[DFT-PBE] MgZnSnO₄ (Imma): Voigt–Reuss–Hill shear modulus = 56.26 GPa, VRH Young's modulus = 149.4 GPa, highest zone-center phonon frequency of the computed cell = 664.8 cm-1, excess enthalpy over a mechanical mixture of Fd3̄m Zn₂SnO₄ and Fd3̄m Mg₂SnO₄ = -1.797 meV/atom, Voigt-Reuss-Hill Poisson ratio ν_VRH = 0.328, isotropic aggregate V_P = 6.338 km/s
[PET-OMat-S (machine-learned potential)] LiAg₂(001) surface (P2/m), 20.2 Å slab: specific surface energy = 0.71 J/m2
[PBE+D3(BJ)] Bi₂Sb₄Te₉ (C2/m), sheet, layer number N = 1: electron affinity χ = 4.22 eV
[HSE06@PBE] yttrium orthoniobate (YNbO₄) (P2/c): calculated widest gap in the density of states around E_F = 5.396 eV, calculated highest occupied to lowest unoccupied eigenvalue gap = 5.396 eV [experiment: YNbO4 (monoclinic fergusonite, C2/c): band gap = 4.55 eV (powder, UV-vis diffuse reflectance)]
[DFT-PBE] NbRu₃O₈ (Cmmm): unit-cell edge length a = 6.684 Å, lattice constant b = 6.786 Å, unit cell dimension c = 5.820 Å
[DFT-PBEsol] lanthanum titanium trioxide (LaTiO₃) (I4/mcm): ΔE_f = -3.32 eV atom⁻¹
[MACE-MPA-0 (machine-learned potential)] Li6O2ClBr (P4/mmm), neutral Li vacancy (2-fold site), 30-atom cell, from the pure elements: energy of formation = 2.96 eV
[HSE06+D3(BJ)] antifluorite Mg2Ge (Fm-3m), (111) surface, 7.3 Å film: calculated band gap = 1.16 eV [experiment: bulk Mg2Ge (antifluorite, Fm-3m): band gap = 0.54 eV (298 K, indirect)]
[DFT-PBEsol] TiNbCu₂(100) surface (P2/m), 4.8 Å slab: WF = 4.14 eV
[BLYP] ruthenium diboride (RuB₂) (Pmmn) (remark: doubtful: it includes the strain energy of another functional's geometry): ΔE_f = -0.19 eV atom⁻¹
[SevenNet-0 (machine-learned potential)] InGaAlAs₃ (P3m1): bulk elastic modulus = 52 GPa
[DFT-PBE] RuCoAl₄ (R3̄m), Al-site Ge (4-fold site), dopant: Ge, 25%: unit-cell edge length a = 4.085 Å, doped-site bond distance d_avg, averaged over the 4 nearest neighbours = 2.448 Å, volume change per atom = 0.125 %
[rVV10] BaGaSn₄ (P3m1) (remark: doubtful: it includes the strain energy of another functional's geometry): excess enthalpy over a mechanical mixture of P6/mmm BaSn₅ and P6/mmm BaGa₅ = 21.62 meV/atom
[DFT-PBEsol] ZnCdIn4S8 (F-43m): average volume per atom = 22.0 Å³ per atom
[PET-MAD-S 1.6 (machine-learned potential)] Hf₅ZrN₆ (P6̄2m) (remark: without LO-TO splitting): highest-frequency Γ mode without LO–TO splitting = 635 cm-1
[DFT (LDA)] In₅P₂As₂Sb(100) surface (I4̄m2), 4.3 Å slab: ionization potential (IP) = 4.97 eV
[DFT-PBEsol] Ti₂MnCo (Fm3̄m), neutral Mn on the Co site, supercell size: 32 atoms: electronic density of states near the Fermi level (within about 0.4 eV) = 0.590 states/eV per atom
[PBE+D3] InGaAl₂O₆ (R3), In-site Si, substitution level 1/4 (remark: doubtful: it includes the strain energy of another functional's geometry): substitution energy E_sub = -0.31 eV
[DFT-PBEsol] B4N2AsP (P1), C substituting for N (site 1 of 2), 25% C: unit-cell edge length a = 3.277 Å, lattice constant b = 5.084 Å, unit cell dimension c = 5.574 Å, doped-site bond distance d_avg, averaged over the 3 nearest neighbours = 1.537 Å, volume change per atom = 1.168 %
[DFT-PBEsol] InGa₃N₄ (P4̄3m): highest zone-center phonon frequency of the computed cell = 650.2 cm-1, excess enthalpy over a mechanical mixture of F4̄3m InN and F4̄3m GaN = 41.71 meV/atom
[optB88-vdW] wolframite-type indium orthotantalate: average volume per atom = 12.4 Å³ per atom [experiment: volume = 11.98 Å³/atom (diffraction)]
[DFT-PBE] rock salt silver monochloride(001) surface, 8.4 Å slab: electron affinity χ = 4.43 eV [experiment: AgCl (Fm-3m): electron affinity = 3 eV]
[r²SCAN+D3(BJ)] SnGeBi₄Te₈ (Cm), sheet, 2-layer slab: average distance from each atom to its closest neighbor = 3.019 Å, distance between the outermost atomic planes = 25.77 Å, mean spacing of neighbouring layers = 14.37 Å
[rSCAN] rutile titanium(IV) oxide(100) surface (P4₂/mnm), 6.9 Å slab: ionization potential (IP) = 8.26 eV [experiment: TiO2 (P42/mnm): ionisation energy = 8.2 eV ((110) face)]
[r²SCAN+D3(BJ)] 2H-lanthanum(II) bromide (P6₃/mmc), sheet, layer number N = 1: WF = 4.10 eV
[DFT-PBE] SiO2 (P6222): unit-cell edge length a = 5.107 Å, unit cell dimension c = 5.588 Å, crystal density = 2.371 g/cc, average distance from each atom to its closest neighbor = 1.623 Å, average nearest-neighbor distance around Si (CN = 4) = 1.623 Å [experiment: a = 5.01, c = 5.446 Å (β-quartz), density = 2.533 g/cm³ (β-quartz)]
[PBE+D3(BJ)] Bi2InSbTe6 (Pm), sheet, 1 layer: CBM effective mass = 0.25 m0
[LDA+SOC] mercury(II) selenide (HgSe), (110) film, ~9 Å thick: calculated smallest valence-to-conduction band gap at the same k-point = 0.488 eV
[r²SCAN+rVV10] SnPtSe₄, sheet, biaxially strained in-plane by -2%: ionization potential (IP) = 5.59 eV
[DFT-r2SCAN] Pb₃Sn₂S₅(010) surface (C2/m), 8.8 Å slab: ionization potential (IP) = 4.20 eV
[optB88-vdW] guanajuatite (dibismuth triselenide): calculated smallest valence-to-conduction band gap at the same k-point = 1.067 eV [experiment: Bi2Se3 (tetradymite type, R-3m): band gap = 0.28 eV]
[DFT-PBEsol] elemental iron (Fe) (Fm3̄m), (111) slab, 17.7 Å slab (remark: doubtful: the reference from which the result counts may be unsound): specific surface energy = 3.17 J/m2 [experiment: Fe (α (bcc), Im-3m): mean surface energy = 2.2 J/m²]